Computed values

- trigonal Mg3Zn2CdO6(10-10) surface [P31m], 5.0-Å-thick slab: SevenNet-0 (machine-learned potential) surface energy 1.09 J/m2
- orthorhombic CdMnZnTe3(010) surface [Imm2], 4.4-Å-thick slab: LDA ionization potential 4.88 eV
- Rh2O3(II)-type In2O3: PBEsol volume 12.4 Å³/atom [experiment: In2O3 (R-3c): volume 12.61 Å³/atom (diffraction)]
- trigonal Si2CGe [P3m1], P substituting for Ge, on 1 of 9 sublattice sites: LDA density of states within about 0.4 eV of the Fermi level 0.209 states/eV per atom
- Sn5GeS3Se3, sheet: rev-vdW-DF2 (remark: doubtful) ionization potential 4.58 eV
- tetragonal Mo4CoPtNi2 [P4/mmm]: PBE+rVV10L magnetic moment 0.17 μB/atom
- orthorhombic Hf2ZrMoPb2(001) surface [Immm], 22.7-Å-thick slab: LDA (remark: doubtful: it includes the strain energy of another functional's geometry) surface energy 0.72 J/m2
- β-Si3N4(0001) surface, 7.3-Å-thick slab: HSE06@PBE ionization potential 6.68 eV
- tetragonal ZrO2 [P4_2/nmc]: PBE formation energy -3.38 eV/atom [experiment: ZrO2 (baddeleyite, P21/c): formation enthalpy -1100.6 kJ/mol]
- PbSnSTe [R3m]: PBE lattice constant a 4.388 Å, lattice constant c 21.60 Å, density 6.716 g/cm³, mean distance to the nearest neighbour 3.021 Å, shortest distance between two atoms 2.960 Å
- trigonal In3P2As [P3m1], neutral missing As atom, cell size N_atoms = 24: PBEsol+D3 (remark: doubtful: the moment doesn't fit the electron count, so bands are partly filled on this k-mesh) net spin moment of the cell 0.550 μB, largest spin moment on one atom 0.109 μB
- monoclinic ScInNb2S4Se4 [Cm]: PBE+D3(BJ) lattice constant a 11.66 Å, lattice constant b 7.035 Å, lattice constant c 8.691 Å, density 4.959 g/cm³, mean distance to the nearest neighbour 2.506 Å, β of the conventional cell 132.1 °
- rhombohedral IrCu [R-3m]: vdW-DF-cx formation energy 0.12 eV/atom
- orthorhombic Sr2PdO3(010) surface [Immm], 6.0-Å-thick slab: PBEsol work function 3.60 eV
- monoclinic CsLiAu2S2 [C2/m]: PBE electron effective mass 0.39 m_e
- monoclinic InAl2AsSb2 [Cm]: revTPSS electron effective mass 0.08 m_e